Simulation summary

MgPt2Zn3 (space group P6/mmm)
functional: mBEEF
average DOS within approximately ±0.2 eV of the Fermi level: 0.297 states/eV per atom

AuCu4In2Sn (space group Pmm2)
functional: MS-B86bl
average DOS within approximately ±0.4 eV of the Fermi level: 0.370 states/eV per atom

In3Al2N4Sb (space group R3m)
functional: LDA
average DOS within approximately ±0.2 eV of the Fermi level: 0.126 states/eV per atom

orthorhombic SiS2 (space group Ibam)
functional: r2SCAN+D3(BJ)
lattice constant a: 5.489 angstrom
lattice constant b: 9.575 angstrom
lattice constant c: 5.512 angstrom
density: 2.114 g/cm³
⟨dNN⟩: 2.128 angstrom
average distance d_avg from S to the 2 nearest atoms: 2.128 angstrom
observed: a = 5.564 Å (structure determination, on the paper's own axes), density 2.04 g/cm³ (orthorhombic)

ordered Zr0.5Ti0.5Ni3 (space group Cmmm)
functional: PET-OMat-S (machine-learned potential)
transverse elastic wave velocity in the polycrystal: 3.007 km/s
ΘD (elastic): 432.3 K

SrAg2Al (space group R-3m)
functional: r²SCAN
basal-plane ρe-ph at room temperature: 8.254 μΩ cm
e-ph resistivity at room temperature (I ∥ c): 48.46 μΩ cm
λep: 0.389
mean free path of electrons at room temperature: 10.97 nm

Al3B3As4Sb2 (space group P3m1), +1.5% (0001) biaxial strain
functional: SG4
remark: doubtful: the k-mesh, or the interpolation on it, may be too coarse
mean atomic volume: 19.9 Å3/atom

Ra4SO3 (space group C2/m)
functional: HSE
mean atomic volume: 27.3 Å3/atom

Ag2CdGeTe3Se (space group Cm)
functional: r2SCAN+SOC
remark: doubtful: the gap is so narrow that the bands may be crossed or inverted
computed Eg: 0.06 eV

Nb5TaIr2 (space group P-4m2)
functional: r²SCAN
electron-phonon resistivity at 300 K: 27.1 μΩ cm

TaW2Ge6 (space group C222)
functional: GGA-PBEsol
average DOS within approximately ±0.2 eV of the Fermi level: 0.350 states/eV per atom
isotropic shear modulus μ (Hill approximation): 116.3 GPa
Hill-averaged Young's modulus: 287.4 GPa
isotropic Poisson ratio (VRH): 0.236
aggregate compressional wave velocity VP: 5.307 km/s
transverse elastic wave velocity in the polycrystal: 3.121 km/s

BiSb3O8 (space group C2), +3% (001) biaxial strain
functional: MS1
computed lowest direct bandgap: 2.534 eV

LiSrAs (space group P-6m2)
functional: PET-OMat-S (machine-learned potential)
heat of formation: -0.94 eV per atom

ScRuNiIn (space group F-43m)
functional: r²SCAN
average DOS within approximately ±0.2 eV of the Fermi level: 0.322 states/eV per atom
Fermi-surface average of vF: 3.817 10⁵ m/s

monoclinic hafnium(IV) oxide (space group P21/c), +1% (010) biaxial strain
functional: r²SCAN
lattice constant a: 5.144 angstrom
lattice constant b: 5.114 angstrom
lattice constant c: 5.322 angstrom
density: 10.12 g/cm³
⟨dNN⟩: 2.064 angstrom
minimum distance from Hf to its nearest neighbors: 2.029 angstrom
observed: HfO2 (P21/c): a = 5.116, b = 5.172, c = 5.295 Å (on the paper's own axes); unstrained HfO2 (monoclinic, baddeleyite type, P21/c): density 10.108 g/cm³ (298 K, X-ray density)

NbIn3 (space group I4/mmm)
functional: r²SCAN
lowest zone-centre optic mode frequency (negative when imaginary): 87.42 cm-1